Computed values

PBEsol+SOC gives HfCo5 (#65) a magnetization M of 0.94 μ_B/atom.

DFT (r2SCAN) predicts that CuInAl3GaO8 (#160) (-1% biaxial strain parallel to (0001)) has a strain energy per atom of 2.187 meV per atom and an avg. in-plane stress (+ = tension) of -3.513 GPa.

PET-OMAD-S (machine-learned potential) gives In2SnSe (#122) a C44 of 17.73 GPa, a Poisson's ratio ν_H in the Hill approximation of 0.349, a longitudinal wave velocity of the polycrystalline aggregate of 3.223 km s⁻¹, a transverse sound velocity v_t of the polycrystalline aggregate of 1.554 km s⁻¹ and a Debye temperature (elastic) of 163.1 K.

r²SCAN+D3(BJ)-ATM predicts that Sr2ZrTiO6 (C2/m) (-0.8% biaxial strain in the (001) plane) has a softest optical mode frequency at q = 0 (negative if unstable) of 68.41 cm⁻¹, a mean electronic dielectric constant ε_∞ of 4.835 and a direction-averaged n(0) of 2.199.

hybrid DFT (HSE06) gives Co2PdNi2 (#12) a magnetization M of 1.24 μ_B/atom.

hybrid DFT (HSE06) predicts that SnTiO3 (#11) has a theoretical band gap of 3.05 eV. Experiment gives SnTiO3 (R-3) a band gap of 1.82 eV (powder, diffuse reflectance).

PBEsol+SOC gives Ba2GdTaO6 (#225) (lattice parameters set to Ba2ScTaO6 values) a largest on-site spin moment of 6.693 μB and a largest absolute orbital contribution to an atom's magnetic moment of 0.014 μB.

r²SCAN+rVV10 predicts that CaRuO4 (#88) has an atomic volume of 12.7 Å^3/atom.

PBEsol+D3 predicts that 3R-InSe (+1.5% [1-100]/[0001] shear strain) has a softest optical mode frequency at q = 0 (negative if unstable) of 39.34 cm⁻¹.

MS1 predicts that BeCdSn2SbAs3 (#8) (remark: doubtful: it includes the strain energy of another functional's geometry) has a formation energy from the elements of -0.12 eV/atom.

hybrid DFT (HSE06) predicts that BeNa2I3Br (#8) has a theoretical band gap of 4.81 eV.

HSEsol predicts that TiWGe2Si2 (#5) has an atomic volume of 14.2 Å^3/atom.

DFT-PBEsol gives HfTi3 (Cmcm) a formation energy from the elements of 0.03 eV/atom.

DFT (r2SCAN) predicts that Mg4Hg2Te3S3 (#1) has an electron effective mass of 0.21 m0.

DFT (r2SCAN) predicts that In7AlSb8 (#216) has an atomic volume of 34.4 Å^3/atom.

DFT (r2SCAN) predicts that Li2CuNi5 (#139) has a formation energy from the elements of 0.08 eV/atom.

hybrid DFT (HSE06) predicts that Co2FeAl (#225) (-1% biaxial strain parallel to (001)) has a theoretical band gap of 0.00 eV.

DFT (r2SCAN) gives CsNbI6 (R-3m) an electron effective mass of 0.59 m0.

hybrid DFT (HSE06) gives BaCaMg (#107) a formation energy from the elements of -0.02 eV/atom.

EAM (force field) predicts that MgNi2Cu3 (#191) has a bulk modulus K of 134 GPa.

DFT (LDA) predicts that Mg6In2N (#225) (remark: doubtful) has a N(E) within ~0.2 eV of E_F of 0.373 states/eV per atom.

DFT (r2SCAN) predicts that LiTa3O8 (#8) has a crystal density of 7.042 g/cm3, a mean NN distance of 1.889 Å, a lattice constant a of 12.96 Å, a length of lattice vector b of 3.847 Å, a lattice parameter c of 6.729 Å and a lattice angle β of the conventional cell of 107.7 °.

DFT (LDA) gives HgSbP (#160) (lattice parameters set to HgAsP values) a N(E) within ~0.2 eV of E_F of 0.320 states/eV per atom and a Fermi velocity averaged over the Fermi surface of 4.712 10⁵ m/s.

hybrid DFT (HSE06) predicts that Ga (Cmcm) has an atomic volume of 18.6 Å^3/atom. In experiments on Ga (Cmcm), the volume is 18.68 Å³/atom (257 K, diffraction).

HSE06+D3(BJ) gives Sc4O4I3Br (#8) a theoretical band gap of 3.07 eV.

DFT-PBEsol predicts that hexagonal Ga2S3 (P61) (+1% biaxial strain in the (11-20) plane) has an atomic volume of 21.7 Å^3/atom. When unstrained Ga2S3 (Cc) is measured, the volume is 21.34 Å³/atom (294 K, diffraction).

MS-PBEl gives Mn2CoGa (#216) a magnetization M of 2.00 μ_B/atom. When it is measured, the saturation moment per atom is 0.525 μB (5 K, magnetometry).

DFT (r2SCAN) predicts that Zr2Ti2PbGa (I4mm) has a formation energy from the elements of -0.42 eV/atom.

PET-OMat-S (machine-learned potential) gives RhPtGe (#216) an atomic volume of 16.3 Å^3/atom.

DFT-PBEsol gives In2GaP2Sb (I-4m2) (at 0.5 GPa) an atomic volume of 26.0 Å^3/atom.

r²SCAN+D4 gives K2NiF4-type Ca2SiO4 (under biaxial strain of +2% in the (100) plane, other dimensions fixed) a softest optical mode frequency at q = 0 (negative if unstable) of 187.8 cm⁻¹, a mean electronic dielectric constant ε_∞ of 3.495 and a direction-averaged n(0) of 1.869. Measurements on unstrained Ca2SiO4 (larnite) find a refractive index of 1.715 (at 589 nm, single tabulated value).

MACE-MPA-0 (machine-learned potential) gives CaAgAsO4 (I-4) a bulk modulus K of 45 GPa.